DFT results

Task: estimate the HSE06+D3 result for C3H9ClSn (P21/m) (at 1 GPa).
Answer: lattice constant a 6.038 Å, lattice constant b 7.633 Å, lattice constant c 6.644 Å, mass per unit volume 2.161 g cm⁻³, average nearest-neighbor distance 1.256 Å and minimum first-shell distance around H 1.087 Å

Q: What does r²SCAN give for TiPt5P (P4/mmm) (under biaxial strain of +1% in the (001) plane)?
A: The lattice constant a is 3.976 Å, the lattice constant c is 6.805 Å, the mass per unit volume is 16.28 g cm⁻³, the average nearest-neighbor distance is 2.554 Å, the minimum first-shell distance around Ti is 2.786 Å and the longest Ti–neighbour distance in the first coordination sphere is 2.811 Å.

Q: What does r²SCAN+rVV10 give for TiMoReSe6 (Cm)?
A: The lattice constant a is 16.16 Å, the lattice constant b is 3.337 Å, the lattice constant c is 7.496 Å, the mass per unit volume is 7.116 g cm⁻³, the average nearest-neighbor distance is 2.519 Å and the ∠(a, c) of the conventional cell is 111.9 °.

Task: estimate the r²SCAN result for La4Sc4Ge4CN (Cmmm) (+2.4% uniaxial strain along [100]).
Answer: lattice constant a 6.445 Å, lattice constant b 15.93 Å, lattice constant c 6.273 Å, mass per unit volume 5.425 g cm⁻³, average nearest-neighbor distance 2.569 Å and minimum first-shell distance around Sc 2.236 Å

Task: estimate the HSE06 result for ilmenite-type ZnSnO3 (R-3) (-2% uniaxial strain along [0001]).
Answer: lattice constant a 5.324 Å, lattice constant c 13.86 Å, mass per unit volume 6.799 g cm⁻³, average nearest-neighbor distance 2.033 Å, minimum first-shell distance around O 2.033 Å and longest O–neighbour distance in the first coordination sphere 2.295 Å
Experiment gives unstrained ZnSnO3 (R-3) a = 5.284, c = 14.091 Å (powder, X-ray diffraction).

Task: estimate the r²SCAN result for NiAs-type niobium monosulfide (P6_3/mmc) (+1.5% [1-100] uniaxial strain).
Answer: lattice constant a 3.329 Å, lattice constant c 6.611 Å, mass per unit volume 6.611 g cm⁻³, average nearest-neighbor distance 2.526 Å, minimum first-shell distance around S 2.526 Å and longest S–neighbour distance in the first coordination sphere 2.530 Å
When unstrained NbS (NiAs type, P63/mmc) is measured, a = 3.32, c = 6.46 Å (298 K).

Task: estimate the r²SCAN+D3(BJ) result for C9H5N (P-1) (P = 2 GPa).
Answer: lattice constant a 3.548 Å, lattice constant b 8.412 Å, lattice constant c 10.02 Å, mass per unit volume 1.482 g cm⁻³, average nearest-neighbor distance 1.146 Å and minimum first-shell distance around H 1.079 Å

Q: What does r²SCAN give for Ru4PtNi (Pm) (Pm order)?
A: The lattice constant a is 2.705 Å, the lattice constant b is 4.256 Å, the lattice constant c is 7.102 Å, the mass per unit volume is 13.63 g cm⁻³ and the average nearest-neighbor distance is 2.603 Å.

Task: estimate the HSE06 result for Cd4S3Se (Pmn2_1).
Answer: lattice constant a 8.434 Å, lattice constant b 7.302 Å, lattice constant c 6.855 Å, mass per unit volume 4.915 g cm⁻³ and average nearest-neighbor distance 2.563 Å

Task: estimate the r²SCAN result for Nb3Si5C8 (P3m1) (at 6 GPa).
Answer: lattice constant a 3.153 Å, lattice constant c 21.39 Å, mass per unit volume 4.644 g cm⁻³, average nearest-neighbor distance 1.919 Å, minimum first-shell distance around Si 1.861 Å and longest Si–neighbour distance in the first coordination sphere 1.932 Å

Task: estimate the HSE06+D3 result for C4H4N8O2 (P2_1/c) (+2.4% [001] uniaxial strain).
Answer: lattice constant a 7.577 Å, lattice constant b 6.332 Å, lattice constant c 7.970 Å, mass per unit volume 1.782 g cm⁻³, average nearest-neighbor distance 1.167 Å and minimum first-shell distance around N 1.020 Å
In experiments on C4H4N8O2 (P21/c), a = 7.581, b = 6.325, c = 7.891 Å (single crystal, 153 K, single-crystal X-ray diffraction, on the paper's own axes).

Task: estimate the r²SCAN result for BaSrIrO4 (Cmcm).
Answer: lattice constant a 5.625 Å, lattice constant b 13.02 Å, lattice constant c 5.629 Å, mass per unit volume 7.755 g cm⁻³ and average nearest-neighbor distance 2.171 Å

Task: estimate the PBEsol result for TiFeAs (P-62m).
Answer: lattice constant a 6.091 Å, lattice constant c 3.673 Å, mass per unit volume 7.540 g cm⁻³ and average nearest-neighbor distance 2.427 Å

Q: What does r²SCAN give for RuCo2CuAl4 (I4/mmm) (-1.5% biaxial strain in the (001) plane)?
A: The lattice constant a is 3.886 Å, the lattice constant c is 12.72 Å, the mass per unit volume is 6.748 g cm⁻³, the average nearest-neighbor distance is 2.445 Å, the minimum first-shell distance around Co is 2.398 Å and the longest Co–neighbour distance in the first coordination sphere is 2.479 Å.

Q: What does r²SCAN give for HfNbCGe (P-3m1) (under biaxial strain of -2.4% in the (11-20) plane)?
A: The lattice constant a is 3.229 Å, the lattice constant c is 12.70 Å, the mass per unit volume is 10.09 g cm⁻³, the average nearest-neighbor distance is 2.325 Å, the minimum first-shell distance around Ge is 2.702 Å and the longest Ge–neighbour distance in the first coordination sphere is 2.771 Å.

Task: estimate the r²SCAN result for β-cristobalite silica (Fd-3m).
Answer: lattice constant a 7.403 Å, mass per unit volume 1.968 g cm⁻³, average nearest-neighbor distance 1.603 Å, minimum first-shell distance around O 1.603 Å and longest O–neighbour distance in the first coordination sphere 1.603 Å
Experimentally, SiO2 (Fd-3m) has a = 7.13 Å (high cristobalite (cubic), high-temperature form, called alpha in source) and a density of 2.2 g/cm³ (β-cristobalite).

Task: estimate the r²SCAN result for Pb3Cd2Te5 (R-3m).
Answer: lattice constant a 4.494 Å, lattice constant c 54.99 Å, mass per unit volume 7.689 g cm⁻³ and average nearest-neighbor distance 3.141 Å

Task: estimate the HSE06+D3 result for SO2 (Aea2) (-0.8% uniaxial strain along [100]).
Answer: lattice constant a 6.050 Å, lattice constant b 5.964 Å, mass per unit volume 1.873 g cm⁻³, average nearest-neighbor distance 1.423 Å, minimum first-shell distance around O 1.423 Å and longest O–neighbour distance in the first coordination sphere 1.423 Å
When SO2 (Aea2) is measured, a = 6.07, b = 5.94, c = 6.14 Å (143 K, diffraction, on the paper's own axes). When unstrained SO2 (phase not stated) is measured, the density is 1.928 g/cm³ (82 K).

Task: estimate the HSE06 result for B2CS (I-42d).
Answer: lattice constant a 4.127 Å, lattice constant c 8.170 Å, mass per unit volume 3.136 g cm⁻³ and average nearest-neighbor distance 1.719 Å

Task: estimate the HSE06 result for Li2Ta2SeTe3 (P3m1) (P = 2 GPa).
Answer: lattice constant a 3.630 Å, lattice constant c 14.33 Å, mass per unit volume 8.502 g cm⁻³, average nearest-neighbor distance 2.717 Å, minimum first-shell distance around Ta 2.630 Å and longest Ta–neighbour distance in the first coordination sphere 2.765 Å

Task: estimate the r²SCAN result for GaAl3N3As (P3m1).
Answer: lattice constant a 3.311 Å, lattice constant c 11.09 Å, mass per unit volume 4.220 g cm⁻³ and average nearest-neighbor distance 1.973 Å

Q: What does PBEsol give for PbSiAs2 (P3m1)?
A: The lattice constant a is 4.367 Å, the lattice constant c is 6.489 Å, the mass per unit volume is 5.968 g cm⁻³ and the average nearest-neighbor distance is 2.524 Å.

Q: What does HSE06 give for PtZr3S6Se2 (R-3m) (-0.8% [0001] uniaxial strain)?
A: The lattice constant a is 7.511 Å, the lattice constant c is 17.10 Å, the mass per unit volume is 4.883 g cm⁻³, the average nearest-neighbor distance is 2.501 Å, the minimum first-shell distance around Se is 2.680 Å and the longest Se–neighbour distance in the first coordination sphere is 2.680 Å.

Q: What does PBEsol give for GaAl5As6 (Pmm2) (under biaxial strain of -1.2% in the (001) plane)?
A: The lattice constant a is 3.971 Å, the lattice constant b is 11.91 Å, the lattice constant c is 5.735 Å, the mass per unit volume is 4.004 g cm⁻³, the average nearest-neighbor distance is 2.448 Å and the minimum first-shell distance around Al is 2.449 Å.

Q: What does r²SCAN give for ScWMo4 (C2/m)?
A: The lattice constant a is 10.19 Å, the lattice constant b is 3.176 Å, the lattice constant c is 6.384 Å, the mass per unit volume is 10.38 g cm⁻³, the average nearest-neighbor distance is 2.715 Å and the ∠(a, c) of the conventional cell is 108.4 °.

Q: What does r²SCAN give for hcp copper?
A: The lattice constant a is 2.535 Å, the lattice constant c is 4.134 Å, the mass per unit volume is 9.178 g cm⁻³ and the average nearest-neighbor distance is 2.532 Å.
Experiment gives Cu (cubic, Fm-3m) a density of 8.96 g/cm³ (298 K).

Task: estimate the r²SCAN result for B2 VRu (+1.2% [111] uniaxial strain).
Answer: lattice constant a 2.991 Å, mass per unit volume 9.439 g cm⁻³, average nearest-neighbor distance 2.581 Å, minimum first-shell distance around Ru 2.581 Å, longest Ru–neighbour distance in the first coordination sphere 2.617 Å and mean transverse strain ε_trans -0.388 %
In experiments on unstrained VRu (Pm-3m), a = 3 Å (diffraction).

Task: estimate the r²SCAN+rVV10 result for Sn5Ge3O8 (P4mm).
Answer: lattice constant a 3.713 Å, lattice constant c 18.39 Å, mass per unit volume 6.152 g cm⁻³, average nearest-neighbor distance 2.143 Å, minimum first-shell distance around Sn 2.197 Å and longest Sn–neighbour distance in the first coordination sphere 2.204 Å

Q: What does HSE06 give for Cs2KMoF6 (Fm-3m)?
A: The lattice constant a is 9.279 Å, the mass per unit volume is 4.280 g cm⁻³ and the average nearest-neighbor distance is 2.357 Å.
Experiment gives it a = 9.21 Å (powder, X-ray diffraction) and a density of 4.32 g/cm³ (elpasolite, powder).

Q: What does HSE06 give for RbK2Cu3P2 (R-3m)?
A: The lattice constant a is 5.804 Å, the lattice constant c is 20.12 Å, the mass per unit volume is 3.532 g cm⁻³, the average nearest-neighbor distance is 2.704 Å, the minimum first-shell distance around Cu is 2.253 Å and the longest Cu–neighbour distance in the first coordination sphere is 2.253 Å.

Task: estimate the HSE06 result for Ba4SbTe2I (Fmmm).
Answer: lattice constant a 7.055 Å, lattice constant c 14.28 Å, mass per unit volume 4.922 g cm⁻³ and average nearest-neighbor distance 3.465 Å

Task: estimate the PBEsol result for GeSi5C2 (Pm).
Answer: lattice constant a 4.958 Å, lattice constant b 3.166 Å, lattice constant c 7.491 Å, mass per unit volume 3.348 g cm⁻³, average nearest-neighbor distance 1.957 Å and ∠(a, c) of the conventional cell 90.08 °